Calculated properties

crystal, symmetry, case, theory, remark, result, expt.
Cu2FCl, P4/mmm, at 4 GPa, GGA-PBEsol, -, unit-cell parameter a 3.392 Å; c 4.449 Å; mass density 5.889 g cm⁻³; average nearest-neighbor distance 2.224 Å; minimum distance from F to its nearest neighbors 2.224 Å; maximum first-shell bond length around fluorine 2.399 Å, -
In₄N₃P, P4̄3m, -, DFT-LDA, doubtful, modulus of rigidity (Hill average) 38.26 GPa; polycrystalline Young's modulus (Hill) 103.0 GPa; elastic stiffness coefficient c11 143.6 GPa; elastic stiffness coefficient c12 96.02 GPa; elastic stiffness coefficient c44 52.58 GPa; isotropic Poisson ratio (VRH) 0.346, -
MoSi₄Ti, F222, -, GGA-PBE, -, formation energy from the elements -0.50 eV/atom, -
cubic SrVO3, Pm-3m, spins ferromagnetic, LAK, -, DOS within ~0.4 eV of E_F 0.311 states/eV per atom; degree of spin polarisation around E_F 97.01 %, -
WVN2, Pmma, -, PET-OMat-S (machine-learned potential), -, formation energy from the elements -0.69 eV/atom, -
Zr3Sc, Pm-3m, on the lattice of CeZr3, revPBE, doubtful, density of states at the Fermi energy 1.835 states/eV per atom, -
Sc2AlBN4, Cm, -, GGA-PBE, -, "mass density 3.344 g cm⁻³; average nearest-neighbor distance 1.766 Å; unit-cell parameter a 10.83 Å; cell parameter along the b axis 3.264 Å; c 6.044 Å; ∠(a, c) of the conventional cell 121.3 degrees", -
zinc-blende indium antimonide, F4̄3m, -, PBEsol+D3(BJ), -, modulus of rigidity (Hill average) 21.41 GPa; polycrystalline Young's modulus (Hill) 55.68 GPa; elastic stiffness coefficient c11 65.55 GPa; elastic stiffness coefficient c12 36.89 GPa; elastic stiffness coefficient c44 28.03 GPa; isotropic Poisson ratio (VRH) 0.300, "shear modulus = 23 GPa (isotropic average), Young's modulus = 61.9 GPa (zincblende, isotropic polycrystal average), C11 = 65.9 GPa (zincblende), C12 = 36.7 GPa (ZnS type, single crystal, adiabatic), C44 = 31.11 GPa (zinc-blende), Poisson's ratio = 0.298 (isotropic average of measured elastic constants)"
Cs6CoZnCl10, I-42m, -2.4% uniaxial strain along [110], GGA-PBEsol, -, maximum spin magnetic moment on a single atom 2.381 Bohr magnetons; total energy per atom referenced to zero strain 1.272 meV/atom; applied uniaxial stress (σ > 0 for tension) -0.454 GPa, -
HfSiO₄ (hafnium silicate), Cmmm, at 3 GPa, GGA-PBEsol, -, ε(0) 20.9, HfSiO4 (amorphous) at ambient pressure: static permittivity = 11
ordered In₀.₂₅Ga₀.₇₅Sb, Pmm2, -, GGA-PBEsol, -, cell volume per atom 30.0 Å^3/atom, -
ordered GeS₀.₅Se₀.₅, P2₁/m, (001)-plane biaxial strain: +2.4%, rev-vdW-DF2, -, maximum first-shell bond length around germanium 2.608 Å; strain component in the direction normal to (001) -1.108 %, -
Al2Ga4P3As3, P1, -, GGA-PBEsol, -, calculated E_gap 1.29 eV, -
B₇GaN₈, Imm2, at 1 GPa, r2SCAN+D3(BJ), -, maximum first-shell bond length around gallium 1.654 Å; change in cell volume -2.644 %, -
CCrNTi, Pm, -, r2SCAN meta-GGA, -, "unit-cell parameter a 5.131 Å; cell parameter along the b axis 3.020 Å; c 5.171 Å; mass density 5.551 g cm⁻³; average nearest-neighbor distance 2.096 Å; ∠(a, c) of the conventional cell 110.0 degrees", -
B20-type manganese monogermanide, -, -, GGA-PBE, -, formation energy from the elements -0.13 eV/atom, -
As₂Cl₂VW, P6̄m2, at 6 GPa, r2SCAN+rVV10, -, DOS within ~0.2 eV of E_F 0.544 states/eV per atom, -
ordered Hf₀.₅Zr₀.₅Se₂, -, 2D form, DFT-LDA, -, electron affinity χ 5.36 eV, -
Cd₃S₂Se, P3m1, +2% axial strain in the [0001] direction, MACE-MPA-0 (machine-learned potential), -, cell volume per atom 27.8 Å^3/atom, -
CHf₈N₃, C222, at 4 GPa, GGA-PBE, -, calculated E_gap 0.00 eV, -
LiLaBi2O7, I-4m2, -, revPBE, doubtful: it includes the strain energy of another functional's geometry, formation energy from the elements -1.35 eV/atom, -
CaPbTi2O6, P4mm, "+2.4% uniaxial strain along [110], other dimensions held", GGA-PBEsol, -, average nearest-neighbor distance 2.001 Å; minimum distance from Pb to its nearest neighbors 2.555 Å; maximum first-shell bond length around lead 2.819 Å, -
Al₄MgO₈Zn, F4̄3m, -, GGA-PBE, -, calculated minimum vertical band gap 4.309 eV, -
O3-nickel dioxide, -, (0001)-plane biaxial strain: +1.2%, PBE+D3(BJ), -, unit-cell parameter a 2.848 Å; c 14.22 Å; mass density 4.521 g cm⁻³; average nearest-neighbor distance 1.890 Å; minimum distance from O to its nearest neighbors 1.890 Å; maximum first-shell bond length around oxygen 1.890 Å, -